DFT results

CdZn4S2Te3 [Cm, #8] / SOGGA / volume 24.9 Å³ per atom
BaSr [Fd-3m] / r²SCAN+SOC / volume 60.0 Å³ per atom
Ta2Si [I4/mcm, #140], -1.2% isotropic strain within the (110) plane / OFR2 / volume 15.6 Å³ per atom
SrRh2Ge2 [I4/mmm, #139] / HSE06 / volume 18.9 Å³ per atom
MoNiSi [Imma, #74] / SOGGA / volume 12.0 Å³ per atom
InGa5Te3Se3 [Cm] / HSE06+D3(BJ) / volume 26.8 Å³ per atom
AgAu2Cu9 [P-3m1, #164] / HSE06 / volume 13.4 Å³ per atom
Rh3Ge2 [P-3m1] / optB88-vdW / volume 15.6 Å³ per atom
tetragonal PbTiO3 / LDA (remark: doubtful: it relaxed to a cell whose proportions differ from the given one's by over 8%) / volume 11.9 Å³ per atom [experimental value: volume 12.68 Å³/atom (298 K, diffraction)]
InGaBAlAs4 [Pm, #6] / BLYP / volume 23.9 Å³ per atom
BAl3Sb4 [R3m, #160], external pressure of 1.5 GPa / r2SCAN / volume 26.1 Å³ per atom
BaSrAg4Ge2Si2 [Amm2, #38] / PBEsol / volume 20.8 Å³ per atom